[DFT (r2SCAN)] defect chalcopyrite HgAl2Te4(100) surface: surface formation energy = 0.36 J m-2
[r2SCAN+rVV10] CaS3 (space group Aea2): calculated VBM–CBM gap = 1.09 eV
[r2SCAN+rVV10] SiS2 (space group P21/c): mean atomic volume = 24.4 Å^3/atom; vs observed: SiS2 (I-42d): volume 21.34 Å³/atom (diffraction)
[Boltzmann equation in the hybrid HSE06] AgHg2InSe4 (space group I-42m), temperature: 300 (remark: k-mesh untested): average lattice thermal conductivity at 300 K from the Boltzmann transport equation (HSE06) = 0.85 W/m·K, lowest principal lattice thermal conductivity (LTC) at 300 K from an HSE06 phonon BTE calculation = 0.80 W/m·K, highest-to-lowest directional ratio of lattice thermal conductivity κ_l at 300 K obtained by solving the BTE with HSE06 = 1.09
[Boltzmann equation in r2SCAN+rVV10] CuAlSiSe4 (space group I-4): max/min LTC anisotropy at 300 K (DFT-r2SCAN + BTE) = 1.37, worst-direction phonon thermal conductivity k_ph at 300 K (Boltzmann transport, r2SCAN) = 5.91 W/m·K, mean relative phonon linewidth at 300 K (dispersion-corrected r2SCAN) = 1.2 %, direction-averaged lattice contribution to the thermal conductivity at 300 K from Boltzmann transport theory at the r2SCAN level = 6.63 W/m·K
[phonons at Γ and the response to a field (r2SCAN+rVV10)] tetragonal AgGaS2: total (electronic + ionic) dielectric constant passed to AMSET = 8.9, ħω_po = 38 meV
[DFT (r2SCAN)] Ti5ON4(105) surface (space group Immm): E_vac − E_F = 2.66 eV
[DFT (r2SCAN)] TiV2N (space group P4/nmm): shear modulus μ = 94 GPa, Young's modulus E = 244 GPa
[DFT (r2SCAN)] orthorhombic CaGeO3 perovskite: lattice contribution to the thermal conductivity along a at 300 K (Boltzmann transport, r2SCAN functional) = 8.83 W/m·K, r2SCAN lattice thermal conductivity κ_L in the b direction at 300 K from the phonon Boltzmann equation = 9.29 W/m·K, c-axis lattice thermal conductivity at 300 K from the Boltzmann transport equation with r2SCAN = 8.39 W/m·K, MFP below which phonons contribute 50% of κ_lat at 300 K (r²SCAN, BTE) = 31.6 nm, r2SCAN-BTE orientationally averaged lattice thermal conductivity at 300 K in the isotopically pure limit = 8.94 W/m·K, 4-phonon to total scattering rate ratio for heat-carrying modes (phonon BTE, r2SCAN, 300 K) = 6.5 %
[DFT (r2SCAN)] Li2ZnNb4O12 (space group P1): Debye velocity v_D = 4.01 km s⁻¹, highest acoustic velocity v_max over all propagation directions = 6.79 km s⁻¹, speed of the slowest acoustic mode in its slowest direction = 3.35 km s⁻¹, longitudinal acoustic impedance of the polycrystalline aggregate = 32.2 MRayl, amorphous limit of the lattice thermal conductivity at 300 K from the Cahill model = 1.24 W/m·K
[Boltzmann equation in PET-MAD, on a structure that the potential relaxed and DFT didn't] La3InSe6 (space group Cmc2_1), temperature: 300: off-diagonal share of the lattice thermal conductivity at 300 K in an MLIP-based BTE calculation = 9.72 %, 4ph share of the total scattering rate of heat-carrying phonons at 300 K (phonon BTE with an ML potential) = 5.4 %, phonon mean free path at 50% cumulative lattice thermal conductivity at 300 K (BTE, machine-learning potential) = 46.7 nm, BTE-calculated a-axis lattice thermal conductivity κ_L at T = 300 K using a machine learning potential (MLP) = 1.73 W/m·K, MLIP-based phonon thermal conductivity in the b direction at 300 K from Boltzmann transport theory = 1.38 W/m·K, c-axis lattice thermal conductivity at 300 K from the Boltzmann transport equation with a machine-learned potential = 1.85 W/m·K
[r2SCAN with the gap of G0W0@r2SCAN, with independent particles] NaPb2BiO6 (space group R3), gap: G0W0, wavelength: 633, pitch: 285, height: 316: n_film(633 nm) = 2.97, film k at 633 nm = 0.00
[DFT (r2SCAN)] orthorhombic SrGe2: mean atomic volume = 27.1 Å^3/atom; vs observed: SrGe2 (P-3m1): volume 25.11 Å³/atom (diffraction)
[r2SCANh] Na3AgSn2O6 (space group C2/m): static k value = 12.1
[DFT (r2SCAN)] Sc4Ir2Pt (space group R-3m): E_f = -1.08 eV atom⁻¹
[DFT (r2SCAN)] Hf3O (space group R-3c), (21-31) surface: surface formation energy = 2.18 J m-2
[DD-RSH-CAM with spin-orbit coupling] Cs2AgBiCl6 double perovskite (space group Fm-3m): calculated VBM–CBM gap = 3.55 eV; vs observed: band gap 2.77 eV (cubic double perovskite, powder, optical absorption)
[DFT (r2SCAN)] Sc5Se4S (space group I4/m): minimum ħω_p over polarizations = 2.56 eV, ratio of the second-largest to the largest principal plasma energy = 0.47, solar absorptivity of a planar surface = 43 %, daylight transmittance at a film thickness of 200 nm = 0.00 %, plasmonic figure of merit −ε′/ε″ at 555 nm = 0.61, optical reflectance for 555 nm light = 40 %
[Boltzmann equation in r2SCAN] rutile SnO2: fractional contribution of intermode tunnelling to κ_ph at T = 300 K from the phonon Boltzmann equation in r2SCAN = 0.33 %, max/min LTC anisotropy at 300 K (DFT-r2SCAN + BTE) = 1.53, worst-direction phonon thermal conductivity k_ph at 300 K (Boltzmann transport, r2SCAN) = 39.22 W/m·K, mean phonon Γ/ω at 300 K (r2SCAN BTE) = 0.67 %, κ_l,avg at T = 300 K (r²SCAN) = 46.1 W/m·K; vs observed: thermal conductivity 0.302 W/(cm K) (ceramic, 310.5 K, 98 wt% SnO2, bulk density 6.56 g/cm3)
[r2SCAN+rVV10] Sc7Ge2Te2 (space group Imm2): mean atomic volume = 22.2 Å^3/atom
[r2SCANh] orthorhombic Lu2W3O12: E_f = -2.82 eV atom⁻¹
[DFT (r2SCAN)] RbLa2CuS4 (space group Cmcm): D_calc = 4.34 g/cm³, decomposition energy (negative if stable) = -10 meV per atom, cohesive energy of the solid = 4.99 eV atom⁻¹
[r2SCAN, Reuss's bound at 300 K] cubic Laves phase YAl2: r2SCAN Reuss-averaged bulk modulus at 300 K = 81.8 GPa; vs observed: bulk modulus 80 GPa
[PBEsol, with HSE06's band energies] HgBeS2 (space group I-42d): ρ_acoustic/ρ_total for holes, to the nearest 5% = 10 %, hole transport relaxation time τ_h = 13 fs, μ_h along c (tetragonal, trigonal or hexagonal) = 24 cm² V⁻¹ s⁻¹, hole mobility along the highest-mobility axis (full matrix elements) = 24 cm² V⁻¹ s⁻¹, absolute value of the Seebeck coefficient S at p = 10¹⁸ cm⁻³ (p-type, same model) = 500 uV/K, hole DOS effective mass from the HSE06 band structure = 1.00 m₀